La2CoIn5Ga5 (space group I-4m2), +0.5% biaxial strain in the (100) plane by DFT (PBE) -> volume per atom 24.0 Å^3/atom
Cd2O6SnZn3 (space group P3m1, trigonal) by PET-OMat-S (machine-learned potential) -> volume per atom 14.9 Å^3/atom
ZnIn2SnO6 (space group P-6m2), at 1.5 GPa by DFT (PBE) -> volume per atom 13.0 Å^3/atom
SSe5Sn5Te4 (space group P3m1, trigonal) by PBE+D3(BJ) -> volume per atom 26.9 Å^3/atom
Mo2S2SeTe (space group P3m1, trigonal), (0001)-plane biaxial strain: -1.2% by PBE+D3(BJ) -> volume per atom 19.0 Å^3/atom
CrLa2O6 (space group I-42m, tetragonal), (001)-plane biaxial strain: -1% by WC -> volume per atom 15.5 Å^3/atom [experiment: unstrained CrLa2O6 (C2/c): volume = 14.26 Å³/atom (diffraction)]
Ba2O6TiZr (space group P4/mmm, tetragonal), [001] axis strained uniaxially by -1.5% by PET-OMat-S+D3(BJ) (machine-learned potential) -> volume per atom 13.8 Å^3/atom
AlGaN2 (space group Cm, monoclinic) by r²SCAN+D3(BJ) -> volume per atom 10.8 Å^3/atom
HfS8Ti2V (space group P2/m, monoclinic) by r2SCAN meta-GGA -> volume per atom 19.4 Å^3/atom
cubic BiLi3 (space group Fm-3m, cubic) by DFT (PBEsol) -> volume per atom 18.3 Å^3/atom
N2NbTi (space group P4/mmm, tetragonal) by DFT (PBEsol) -> volume per atom 9.9 Å^3/atom
Cl3Y (space group C2/m, monoclinic) by MACE-MPA-0+D3(BJ) (machine-learned potential) -> volume per atom 30.4 Å^3/atom [experiment: volume = 31.05 Å³/atom (diffraction)]
MnCuZn2 (space group P4/mmm) by MACE-MPA-0 (machine-learned potential) -> volume per atom 13.2 Å^3/atom
HfPd (space group Pm-3m, cubic) by DFT (PBEsol) -> volume per atom 17.6 Å^3/atom
GeSi4Sn3 (space group Cm, monoclinic), (001)-plane biaxial strain: -1.5% by DFT (PBEsol) -> volume per atom 24.9 Å^3/atom
AsN2Zr2 (space group I4/mmm, tetragonal), under 2 GPa pressure by DFT (PBEsol) -> volume per atom 15.6 Å^3/atom
Al2BiLuO6 (space group P4/mmm, tetragonal) by r2SCAN meta-GGA -> volume per atom 10.2 Å^3/atom
BiSbTe3 (space group R3m), at 4 GPa by rev-vdW-DF2 -> volume per atom 31.3 Å^3/atom
IrNi3Si4 (space group Pm, monoclinic) by GFN1-xTB (tight binding) (remark: doubtful: it relaxed to a cell whose proportions differ from the given one's by over 8%) -> volume per atom 14.2 Å^3/atom
MoN2Nb (space group P-3m1, trigonal), P-3m1-type order, 25% pairs of dissimilar atoms by DFT (PBE) -> volume per atom 10.5 Å^3/atom
Pb3ZrTi2O9 (space group Pmm2), -1% biaxial strain in the (100) plane by DFT (PBEsol) -> volume per atom 13.1 Å^3/atom
CHf2N (space group P4/mmm, tetragonal) by DFT (PBE) -> volume per atom 12.1 Å^3/atom
S3TaTeTi (space group P3m1, trigonal) by optB88-vdW -> volume per atom 21.6 Å^3/atom
F3N3Pb2Zr2 (space group Pmmm, orthorhombic), under 10 GPa pressure by PET-OMat-S (machine-learned potential) -> volume per atom 14.3 Å^3/atom